Calculated properties

monoclinic TaWRh$_2$Si$_2$ (space group P2$_1$/m)
functional: DFT (LDA)
1/α at 30.4 nm (TDDFT): 10.5 nm
1/α at 58.4 nm (TDDFT): 7.4 nm
TDDFT reflectance at 30.4 nm: 1.38 %
TDDFT reflectance at 58.4 nm: 30.2 %

tetragonal Ti$_2$VAu (space group P4$_2$/mmc), wavelength: 633, thickness: 10
functional: r2SCAN, for the best-conducting or the mean polarisation
lowest plasmon resonance energy (max-conductivity or avg. polarization): 14.45 eV

hexagonal ScGa(CN$_2$)$_3$ (space group P$\bar{6}$c2)
functional: DFT (r2SCAN)
remark: without LO-TO splitting
highest optical phonon frequency at Γ: 2284 1/cm

tetragonal Cd$_5$Te$_4$I$_2$ (space group P$\bar{4}$m2)
functional: DFT (r2SCAN)
CBM effective mass: 0.15 m0

orthorhombic Sr$_3$CaSb$_2$O (space group Immm)
functional: DFT (r2SCAN)
cell volume per atom: 29.2 Å^3/atom

Ca3Mg3Te2O12 (space group R3)
functional: r2SCAN, for one domain at 0 K
magnitude of the longitudinal piezoelectric coefficient d$_{33}$ along c: 13.2 pC/N

trigonal RuOsBeO (space group P3m1)
functional: DFT (r2SCAN)
net spin moment: 0.00 μ_B/atom

monoclinic NaBi$_5$S$_8$ (space group C2/m)
functional: r2SCAN+rVV10
cell volume per atom: 25.5 Å^3/atom

monoclinic PdBrCl (space group P2$_1$/c)
functional: DD-r2SCANH with spin-orbit coupling
calculated energy gap: 2.07 eV

orthorhombic Ba$_3$MgGeN$_4$ (space group Pnna)
functional: hybrid DFT (HSE06)
calculated minimum direct energy gap: 2.59 eV

rhombohedral KNb(BO$_3$)$_2$ (space group R$\bar{3}$)
functional: r2SCAN+rVV10
minimum optical vibrational frequency: 122 1/cm
maximum zone-center phonon frequency with LO-TO splitting: 1435 1/cm
combined spectral width of the hyperbolic regions: 459 1/cm
lowest polar transverse optical phonon frequency ω$_{TO}$: 127 1/cm

LiScSe2 (space group Fd-3m)
functional: r2SCAN+rVV10
formation enthalpy: -1.84 eV per atom

β-NbON
functional: hybrid DFT (HSE06)
calculated minimum direct energy gap: 2.86 eV
experiment: NbON (P21/c): band gap 2.1 eV (film)

rhombohedral Rb$_4$Au$_7$Tl$_2$ (space group R$\bar{3}$m)
functional: DFT (r2SCAN)
width of the photon-energy interval showing hyperbolic behaviour: 0.00 eV
CIE 1976 a,b chroma: 9
L* value: 79
a* value: -7
CIE b*: 6
minimum plasma energy over polarizations: 2.14 eV

tetragonal Li$_2$InSn$_2$ (space group I4/mmm)
functional: DFT (r2SCAN)
D$_{calc}$: 5.66 g/cm3
energy relative to competing phases: 142 meV atom⁻¹
E$_{coh}$: 2.59 eV per atom
density of states at the Fermi level: 0.38 per eV per atom

trigonal PdTe$_2$ (space group P$\bar{3}$m1)
functional: DFT (PBEsol)
electrical resistivity of a square nanowire 8 nm wide at room temperature: 33.3 μΩ cm